Simulation summary

Task: estimate the PET-MAD-S 1.6 (machine-learned potential) result for IrCuZnGa (space group I-4m2, #119).
Answer: atomic volume 13.3 Å³/atom

Task: estimate the mBEEF result for La₂PdCuO₆ (space group R-3, #148).
Answer: formation energy per atom -2.26 eV atom⁻¹

Q: What does hybrid DFT (HSE06) give for W3Se2Te4 (space group P-6m2)?
A: The calculated bandgap energy is 0.75 eV.

Task: estimate the DFT (r2SCAN) result for MnTiF₆ (space group Fm-3m, #225) (-1.5% (111) biaxial strain) (remark: doubtful).
Answer: harmonic mean of the directional hole effective masses 1.396 m₀

Task: estimate the hybrid DFT (HSE06) result for CrV₂CN₂ (space group Fmmm, #69) (-1% (001) biaxial strain).
Answer: calculated bandgap energy 0.00 eV

Task: estimate the PET-OMat-S (machine-learned potential) result for MnFeB8 (space group P2/m).
Answer: incompressibility 257 GPa

Q: What does DFT (r2SCAN) give for LuCu₆N₈ (space group Fm-3m, #225)?
A: The stiffness matrix element C44 is 39.04 GPa, the maximum local spin moment is 0.359 μ_B, the Poisson's ratio from the Hill-averaged bulk and shear moduli is 0.391, the polycrystalline longitudinal sound velocity is 5.838 km/s, the transverse wave speed c_T in a polycrystalline solid is 2.469 km/s and the Debye characteristic temperature from elastic data is 357.2 K.

Task: estimate the DFT (r2SCAN) result for Sc₄NiZnAlGa (space group R3m, #160).
Answer: formation energy per atom -0.52 eV atom⁻¹

Q: What does BEEF-vdW give for L12 CrPt3 (space group Pm-3m) (+3% biaxial strain in the (110) plane)?
A: The magnetization M is 0.71 μB per atom.
As measured, unstrained Cr0.25Pt0.75 (Pm-3m) has a saturation moment per atom of 0.63 μB (spontaneous magnetization).

Task: estimate the HSEsol result for Nb7Ti (space group I4/mmm).
Answer: min. optical phonon freq. at Γ (imag. as negative) 107.8 cm^-1

Task: estimate the DFT (r2SCAN) result for Ca3Ni2O6 (space group R-3c).
Answer: atomic volume 11.2 Å³/atom

Task: estimate the DFT (r2SCAN) result for Cs₂NiF₆ (space group Fm-3m, #225).
Answer: atomic volume 19.6 Å³/atom

Task: estimate the optPBE-vdW result for Ge₃AsO₄F₃ (space group R3, #146).
Answer: atomic volume 17.3 Å³/atom

Task: estimate the HSE06+D3(BJ) result for C₃₀H₃₂N₂O₂ (space group P-1, #2) (remark: doubtful: the cell isn't fully relaxed).
Answer: atomic volume 8.6 Å³/atom
Measurements on it find a volume of 9.14 Å³/atom (293 K, diffraction).

Q: What does DFT (PBEsol) give for DyRuNi (space group Imma) (-2.4% biaxial strain in the (100) plane)?
A: The length of lattice vector a is 5.144 angstrom, the b-axis lattice constant is 4.963 angstrom, the unit-cell edge length c is 7.265 angstrom, the density ρ is 11.54 g/cm3, the nearest-neighbor distance averaged over all atoms is 2.657 angstrom and the shortest Ni nearest-neighbour distance is 2.482 angstrom.

Q: What does PET-OMAD-S+D3(BJ) (machine-learned potential) give for C₆H₄BCl₃N₂Se (space group C2/m, #12) (at 6 GPa)?
A: The min. optical phonon freq. at Γ (imag. as negative) is 83.45 cm^-1.

Q: What does DFT (r2SCAN) give for Au₃Mg₄ (space group I4/mmm, #139) (under biaxial strain of +3.6% in the (110) plane, other dimensions fixed)?
A: The nearest-neighbor distance averaged over all atoms is 2.787 angstrom, the shortest Au nearest-neighbour distance is 2.703 angstrom and the d_max from Au to its first coordination shell is 3.599 angstrom.

Task: estimate the DFT (r2SCAN) result for a sheet of Sn3S4Se2 (+3% biaxial strain in its plane).
Answer: nearest-neighbor distance averaged over all atoms 2.627 angstrom, separation of the outermost nuclei along the surface normal 3.159 angstrom, shortest Sn nearest-neighbour distance 2.584 angstrom and d_max from Sn to its first coordination shell 2.738 angstrom

Task: estimate the MACE-MPA-0 (machine-learned potential) result for Pb₃SrTa₂S₉ (space group P-3m1, #164).
Answer: min. optical phonon freq. at Γ (imag. as negative) -121.7 cm^-1

Task: estimate the DFT (PBEsol) result for Ga₂Al₃P₅ (space group Cm, #8).
Answer: calculated bandgap energy 1.46 eV

Task: estimate the mTASK result for InSiO3 (space group P-31m) (on the lattice of InGeO3).
Answer: calculated bandgap energy 2.75 eV

Task: estimate the AM05 result for Sc₂W (space group I4/mmm, #139) (remark: doubtful: it includes the strain energy of another functional's geometry).
Answer: formation energy per atom 0.34 eV atom⁻¹

Q: What does DFT (PBEsol) give for YAG (Y₃Al₅O₁₂)?
A: The min. optical phonon freq. at Γ (imag. as negative) is 116.9 cm^-1.

Task: estimate the DFT (PBEsol) result for AgAlS2 (space group Fdd2).
Answer: atomic volume 20.7 Å³/atom
Experiment gives AgAlS2 (P3m1) a volume of 18.14 Å³/atom (diffraction).

Task: estimate the hybrid DFT (HSE06) result for Zn₂Ge₃ (space group C2/m, #12).
Answer: atomic volume 17.9 Å³/atom

Q: What does hybrid DFT (HSE06) give for Mg2Sn2PAs3 (space group P1)?
A: The calculated bandgap energy is 1.47 eV.

Task: estimate the hybrid DFT (HSE06) result for Mn₂IrRh₂PtAl₂ (space group P-4m2, #115) (P-4m2 chemical order, 100% hetero-pairs).
Answer: calculated bandgap energy 0.00 eV

Q: What does PET-MAD-S 1.6 (machine-learned potential) give for Nb₆Sn₂As (space group P-62m, #189) (remark: without LO-TO splitting)?
A: The highest phonon wavenumber at q = 0 (without LO–TO splitting) is 299 cm^-1.

Task: estimate the DFT (r2SCAN) result for PdPt₂NiGe₂ (space group P3m1, #156).
Answer: length of lattice vector a 4.009 angstrom, unit-cell edge length c 6.500 angstrom, density ρ 12.86 g/cm3, nearest-neighbor distance averaged over all atoms 2.453 angstrom, shortest Ni nearest-neighbour distance 2.387 angstrom and d_max from Ni to its first coordination shell 2.768 angstrom

Q: What does hybrid DFT (HSE06) give for Pt₅CdSi (space group P4/mmm, #123)?
A: The calculated bandgap energy is 0.00 eV.

Task: estimate the PBEsol+SOC result for NpSi3 (space group P4/mmm) (+2.4% biaxial strain in the (001) plane, other dimensions held).
Answer: DOS within ~0.4 eV of E_F 1.044 states/eV per atom, maximum local spin moment 1.648 μ_B and magnitude of the largest atomic orbital magnetic moment 1.276 μ_B

Q: What does DFT (PBEsol) give for TiCo₄Ga₃ (space group I4/mmm, #139) (at 9 GPa)?
A: The magnetization M is 0.11 μB per atom.